HfWPtS6 in P3m1 by r2SCAN+rVV10 -> volume per atom 20 Å³/atom
InNbO4 in Cmmm, #65 by r2SCAN meta-GGA -> volume per atom 12 Å³/atom [measured: InNbO4 (P2/c): volume 11.96 Å³/atom (diffraction)]
AuCa2 in Cmce, #64, +1% uniaxial strain along [100] by r2SCAN meta-GGA -> volume per atom 34 Å³/atom
AgMo6Pt in Pm-3, #200 by EAM (force field) -> volume per atom 16 Å³/atom
Ba2MgAl7 in P-4m2 by OFR2 -> volume per atom 24 Å³/atom
SiTe2 in I-42d, #122 by OFR2 -> volume per atom 33 Å³/atom
InRb2Te2Tl in Pm, #6 by GAM -> volume per atom 47 Å³/atom
GaN4PZn2 in I-4, #82, +1% biaxial strain in the (001) plane by DFT-LDA -> volume per atom 10 Å³/atom
CrNb4W in P4/mmm, #123 by SevenNet-l3i5 (machine-learned potential) -> volume per atom 17 Å³/atom
AgAuBi6Sn4 in P1, #1 by HSE06 hybrid DFT -> volume per atom 37 Å³/atom
GeSe6SiZn2 in R3, #146, +1.5% uniaxial strain along [0001] by DFT-LDA -> volume per atom 21 Å³/atom
CsKNa2Te2 in P4mm, -1.2% biaxial strain in the (110) plane by mBEEF -> volume per atom 38 Å³/atom
AsCdGeP in R3m, #160 by DFT (PBEsol) -> volume per atom 24 Å³/atom
MoP2 in Cmc21, -1% uniaxial strain along [100] by DFT (PBEsol) -> volume per atom 14 Å³/atom
Sb2SeTe2 in Immm, #71 by r2SCAN+SOC -> volume per atom 32 Å³/atom [measured: Sb2SeTe2 (R-3m): volume 30.32 Å³/atom (302 K, diffraction)]
BeTe3Zn2 in P3m1, #156, at 1 GPa by CHGNet 0.3.0 (machine-learned potential) -> volume per atom 26 Å³/atom
Mg2Zn2TeS3 in Cm by SevenNet-0 (machine-learned potential) -> volume per atom 24 Å³/atom
AlAs5Ga4 in R3m, #160 by r2SCAN meta-GGA -> volume per atom 23 Å³/atom
L10 PdPt in P4/mmm, #123 by DFT (PBEsol) -> volume per atom 15 Å³/atom
PtS6Zr2 in P-3m1, #164, +1% uniaxial strain along [1-100] by rVV10 -> volume per atom 22 Å³/atom
WMoSi2 in P21/m by r2SCAN+SOC -> volume per atom 14 Å³/atom
CdLuNO in Pmma, #51 by DFT (PBEsol) -> volume per atom 15 Å³/atom
As2NaO7Y in C2, #5 by r2SCAN meta-GGA -> volume per atom 14 Å³/atom
InO4P in I41/amd, #141 by r2SCAN meta-GGA -> volume per atom 11 Å³/atom [measured: InO4P (Cmcm): volume 11.75 Å³/atom (diffraction)]
Br6CsHgSc in P312, #149, at 1 GPa by PET-OMat-S (machine-learned potential) -> volume per atom 38 Å³/atom
As4BGa2In in Pm, #6 by MACE-MPA-0 (machine-learned potential) -> volume per atom 23 Å³/atom
CaCu2P2 in P-3m1, #164 by SCAN+rVV10 -> volume per atom 17 Å³/atom
Sc2ZrZnC in P4/mmm by DFT (PBEsol) -> volume per atom 18 Å³/atom
Mg2Pd in P-3m1, #164 by r2SCAN+rVV10 -> volume per atom 17 Å³/atom
OSb2Yb4 in I4/mmm, #139 by MACE-MPA-0 (machine-learned potential) -> volume per atom 25 Å³/atom
O4ScV in P2/c, #13, at 3 GPa by PET-OMAD-S (machine-learned potential) -> volume per atom 10 Å³/atom [measured: O4ScV (I41/amd) at ambient pressure: volume 11.72 Å³/atom (diffraction)]
InMgPt2 in I4/mmm, #139 by HSE06 hybrid DFT -> volume per atom 16 Å³/atom